{"formula": "CdMnSe2", "sg": "R3m", "xc": "PW91", "largest spin moment on one atom [μB]": 4.236}
{"formula": "B20 RuSi", "case": "neutral Si on the Ru site, cell size N_atoms = 32", "xc": "r2SCAN", "largest spin moment on one atom [μB]": 0.001}
{"formula": "ordered Ge0.1Si0.9", "sg": "#160", "case": "Ga-on-Si substitution (site 5 of 9), on 1 of 36 sublattice sites", "xc": "PBEsol", "remark": "doubtful", "largest spin moment on one atom [μB]": 0.029}
{"formula": "ordered Ga0.6Al0.4P", "sg": "#8", "case": "neutral P monovacancy (site 2 of 5), cell size N_atoms = 30", "xc": "r2SCAN", "largest spin moment on one atom [μB]": 0.080}
{"formula": "In2Mn2O7", "sg": "#227", "case": "neutral Mn self-interstitial, cell size N_atoms = 44", "xc": "PBE", "remark": "doubtful", "largest spin moment on one atom [μB]": 3.039}
{"formula": "LaO4Ta", "sg": "#36", "case": "N-on-O substitution (site 1 of 4), dopant: N, 6.25%", "xc": "PBE", "remark": "doubtful", "largest spin moment on one atom [μB]": 0.484}
{"formula": "ordered AlSe0.25S0.75", "sg": "#156", "case": "P-on-Se substitution, on 1 of 4 sublattice sites", "xc": "PBE+D3(BJ)", "largest spin moment on one atom [μB]": 0.194}
{"formula": "Li2MnN2", "sg": "#164", "xc": "WC", "largest spin moment on one atom [μB]": 2.725}
{"formula": "MoNbO6V2", "sg": "#146", "xc": "PBE+D2", "remark": "doubtful", "largest spin moment on one atom [μB]": 1.306}
{"formula": "(11-20)-oriented AgCrS2 surface", "sg": "#160", "case": "3.5 Å thin film", "xc": "PBE", "largest spin moment on one atom [μB]": 2.629}
{"formula": "CdCl2-type NiCl2", "sg": "R-3m", "case": "under -4.5% of biaxial strain in the (0001) plane", "lab value": "unstrained NiCl2 (CdCl2 type, R-3m): ordered moment 2.11 μB (for Ni)", "xc": "PBEsol+SOC", "largest spin moment on one atom [μB]": 1.429}
{"formula": "CrSiTe3", "sg": "#148", "case": "2D sheet, 2-layer slab", "xc": "LDA", "largest spin moment on one atom [μB]": 3.567}
{"formula": "ordered Hf0.5Zr0.5O2", "sg": "#115", "case": "F-on-O substitution (next to 2 Zr), dopant: F, 6.25%", "xc": "PBE", "largest spin moment on one atom [μB]": 0.165}
{"formula": "Al2CoO4", "sg": "#227", "lab value": "ordered moment 1.9 μB (spinel, for Co, 3 K, neutron powder diffraction)", "xc": "PBE", "largest spin moment on one atom [μB]": 2.524}
{"formula": "Zr3PtS8", "sg": "R-3m", "case": "neutral O interstitial, 24-atom cell", "xc": "PBE", "remark": "doubtful", "largest spin moment on one atom [μB]": 1.265}
{"formula": "MoSn2", "sg": "P6222", "case": "neutral Sn vacancy, 27-atom cell", "xc": "AM05", "largest spin moment on one atom [μB]": 0.014}